First-principles data

* orthorhombic LaGaO3: r²SCAN+rVV10 volume 12 Å³ per atom; vs experiment: volume 11.78 Å³/atom (diffraction)
* KB3O5 (No. 14): r2SCAN meta-GGA volume 12 Å³ per atom
* tetragonal CsO2 (I4/mmm): SCAN volume 23 Å³ per atom; vs experiment: volume 24.55 Å³/atom (diffraction)
* TiRh (P4/mmm): AM05 volume 14 Å³ per atom; vs experiment: volume 14.95 Å³/atom (diffraction)